Calculations on tetragonal BeMn$_2$N$_3$ in I$\bar{4}$m2, No. 119 with r2SCAN+rVV10 yield a highest magnetic moment on any atom of 2.45 μ_B, a magnetization of 0.00 T, an abs((N_↑ − N_↓)/(N_↑ + N_↓)) at E$_F$ of 0.0 % and an energy of the lowest non-ferromagnetic order relative to the ferromagnetic state of -28 meV per magnetic atom.
Calculations on cubic NiAcO$_3$ in Pm$\bar{3}$m, No. 221 with DFT (r2SCAN) yield a highest magnetic moment on any atom of 1.04 μ_B, a magnetization of 0.20 T and an abs((N_↑ − N_↓)/(N_↑ + N_↓)) at E$_F$ of 100 %.
Calculations on tetragonal FeZnGe in P4/nmm, No. 129 with r2SCAN+rVV10 yield a highest magnetic moment on any atom of 2.59 μ_B, a magnetization of 0.64 T, an abs((N_↑ − N_↓)/(N_↑ + N_↓)) at E$_F$ of 6 % and an energy of the lowest non-ferromagnetic order relative to the ferromagnetic state of 29.3 meV per magnetic atom.
With r2SCAN+U, we obtain for triclinic BaCo$_2$O$_3$(CO$_3$) in P1, No. 1 a highest magnetic moment on any atom of 2.61 μ_B, a magnetization of 0.00 T and an energy of the lowest non-ferromagnetic order relative to the ferromagnetic state of -5 meV per magnetic atom.
With DFT (r2SCAN), we obtain for FeVO3 in R-3 a highest magnetic moment on any atom of 3.69 μ_B, a magnetization of 0.70 T and an abs((N_↑ − N_↓)/(N_↑ + N_↓)) at E$_F$ of 100 %. In the lab, FeVO3 (phase not stated) shows a saturation moment per atom of 0.03 μB (4.2 K, at 11 kG, weak net moment, vibrating coil magnetometer).
Calculations on monoclinic potassium tetrachloridoferrate(III) (KFeCl$_4$) in P2$_1$/c, No. 14 with r2SCAN+U+rVV10 yield a highest magnetic moment on any atom of 4.00 μ_B, a magnetization of 0.00 T and an energy of the lowest non-ferromagnetic order relative to the ferromagnetic state of -69.8 meV per magnetic atom.
With DFT (r2SCAN), we obtain for tetragonal Mn$_2$FeRhPt$_2$ in P4/nmm, No. 129 (remark: the magnetic order is undecided) a highest magnetic moment on any atom of 4.00 μ_B, a magnetization of 0.00 T, an abs((N_↑ − N_↓)/(N_↑ + N_↓)) at E$_F$ of 0.0 % and an energy of the lowest non-ferromagnetic order relative to the ferromagnetic state of -93 meV per magnetic atom.
With DFT (r2SCAN), we obtain for TbCo3B2 in P6/mmm (remark: 4f moments left out) a highest magnetic moment on any atom of 0.62 μ_B, a magnetization of 0.00 T, an abs((N_↑ − N_↓)/(N_↑ + N_↓)) at E$_F$ of 0.0 % and an energy of the lowest non-ferromagnetic order relative to the ferromagnetic state of -17 meV per magnetic atom. Experiment gives TbCo3B2 (P6/mmm) an ordered moment of 5.4 μB (for Tb, neutron scattering) and a saturation moment per atom of 1.15 μB.
Calculations on tetragonal SrCrSiS$_4$ in I$\bar{4}$, No. 82 with r2SCAN+rVV10 yield a highest magnetic moment on any atom of 3.32 μ_B, a magnetization of 0.00 T and an energy of the lowest non-ferromagnetic order relative to the ferromagnetic state of -3 meV per magnetic atom.
Calculations on trigonal Rb$_2$MnCl$_6$ in P$\bar{3}$m1, No. 164 with DFT-PBE yield a highest magnetic moment on any atom of 2.75 μ_B, a magnetization of 0.00 T and an energy of the lowest non-ferromagnetic order relative to the ferromagnetic state of -3 meV per magnetic atom.
With r2SCAN+U, we obtain for rhombohedral Co$_3$AsO$_6$ in R3, No. 146 a highest magnetic moment on any atom of 2.56 μ_B, a magnetization of 0.00 T and an energy of the lowest non-ferromagnetic order relative to the ferromagnetic state of -6 meV per magnetic atom.
Calculations on tetragonal NaMn$_2$AsS in I4mm, No. 107 with DFT (r2SCAN) yield a highest magnetic moment on any atom of 3.85 μ_B, a magnetization of 0.00 T and an energy of the lowest non-ferromagnetic order relative to the ferromagnetic state of -529 meV per magnetic atom.
Calculations on AgNiCl4 in P2/m with r2SCAN+U yield a highest magnetic moment on any atom of 1.68 μ_B, a magnetization of 0.00 T and an energy of the lowest non-ferromagnetic order relative to the ferromagnetic state of -2 meV per magnetic atom.
With r2SCAN+U, we obtain for triclinic CoHfF$_6$ in P$\bar{1}$, No. 2 a highest magnetic moment on any atom of 2.66 μ_B, a magnetization of 0.00 T and an energy of the lowest non-ferromagnetic order relative to the ferromagnetic state of -1 meV per magnetic atom.
With r2SCAN+rVV10, we obtain for orthorhombic K$_2$NbVS$_4$ in Pmma, No. 51 a highest magnetic moment on any atom of 1.38 μ_B, a magnetization of 0.00 T and an energy of the lowest non-ferromagnetic order relative to the ferromagnetic state of -139 meV per magnetic atom.
With r2SCAN+U, we obtain for monoclinic SrCr$_4$O$_6$ in P2$_1$/m, No. 11 (remark: the magnetic order is undecided) a highest magnetic moment on any atom of 2.99 μ_B, a magnetization of 0.00 T, an abs((N_↑ − N_↓)/(N_↑ + N_↓)) at E$_F$ of 0.0 % and an energy of the lowest non-ferromagnetic order relative to the ferromagnetic state of -96 meV per magnetic atom.
With DFT (r2SCAN), we obtain for Ag2CdFe2S5 in Cmc21 a highest magnetic moment on any atom of 3.41 μ_B, a magnetization of 0.00 T and an energy of the lowest non-ferromagnetic order relative to the ferromagnetic state of -468 meV per magnetic atom.
Calculations on hexagonal NaCaCrF$_6$ in P6$_3$22, No. 182 with r2SCAN+U (remark: the magnetic order is undecided) yield a highest magnetic moment on any atom of 2.41 μ_B, a magnetization of 0.29 T and an energy of the lowest non-ferromagnetic order relative to the ferromagnetic state of 0.0 meV per magnetic atom.
Calculations on orthorhombic BaMn$_2$O$_3$ in Immm, No. 71 with r2SCAN+U yield a highest magnetic moment on any atom of 4.03 μ_B, a magnetization of 0.00 T and an energy of the lowest non-ferromagnetic order relative to the ferromagnetic state of -79 meV per magnetic atom. Experimentally, BaMn2O3 (Immm) has an ordered moment of 4.7 μB (for Mn, roughly, at 3 K, by neutron diffraction, on a powder).
With r2SCAN+U, we obtain for monoclinic Ca$_2$CrSbO$_6$ in P2$_1$/c, No. 14 a highest magnetic moment on any atom of 2.44 μ_B, a magnetization of 0.30 T and an energy of the lowest non-ferromagnetic order relative to the ferromagnetic state of 3 meV per magnetic atom. Experimentally, it has an ordered moment of 2.564 μB (for Cr, 2 K, neutron powder diffraction) and a saturation moment per atom of 0.236 μB (powder, 5 K, magnetometry).
With DFT (r2SCAN), we obtain for ThCo2Ni3 in P6/mmm a highest magnetic moment on any atom of 1.46 μ_B, a magnetization of 0.50 T, an abs((N_↑ − N_↓)/(N_↑ + N_↓)) at E$_F$ of 58 % and an energy of the lowest non-ferromagnetic order relative to the ferromagnetic state of 23 meV per magnetic atom.
Calculations on Ag3Co2F7 in P1 with r2SCAN+U yield a highest magnetic moment on any atom of 2.62 μ_B, a magnetization of 0.00 T and an energy of the lowest non-ferromagnetic order relative to the ferromagnetic state of -4 meV per magnetic atom.
With r2SCAN+rVV10, we obtain for Cu2ZnTcO6 in P-1 (remark: the magnetic order is undecided) a highest magnetic moment on any atom of 0.68 μ_B, a magnetization of 0.00 T, an abs((N_↑ − N_↓)/(N_↑ + N_↓)) at E$_F$ of 92 % and an energy of the lowest non-ferromagnetic order relative to the ferromagnetic state of -3 meV per magnetic atom.
Calculations on Tl2MnTeO6 in P-31c with r2SCAN+rVV10 yield a highest magnetic moment on any atom of 2.49 μ_B, a magnetization of 0.00 T and an energy of the lowest non-ferromagnetic order relative to the ferromagnetic state of -5 meV per magnetic atom.